Computed values

compound	symmetry	case	functional	volume [Å³ per atom]	expt.
Zr₃N₄	I4/mmm, #139	-	PBE	13.2	Zr3N4 (I-43d): volume 10.94 Å³/atom (diffraction)
LuTlH₃	Pm3̄m, #221	-	r2SCAN	13.6	-
NbCoB	Pnma, #62	non-spin-polarized	r2SCAN	10.8	-
Rb₂YBrF₄	P4/mmm, #123	-	r2SCAN+rVV10	19.8	-
YBi₂O₃Cl₃	P2₁/m, #11	-	r2SCAN+rVV10	18.3	-
Ta2MoOs	Fm-3m	-	PBEsol	15.9	-
Li₃PtTl	R3m, #160	-	r2SCAN	16.3	-
La2BiH3	C2/m	-	r2SCANh	19.3	-
Be2As2O7	R-3	-	r2SCAN+rVV10	14.1	-
TiO(OH)	Pmn2₁, #31	-	r2SCAN+U	8.8	-
Rb₂PdS₃	C2/c, #15	-	optB86b-vdW	27.6	-
Sr2TaMoO6	P4/mbm	-	r2SCAN	13.0	-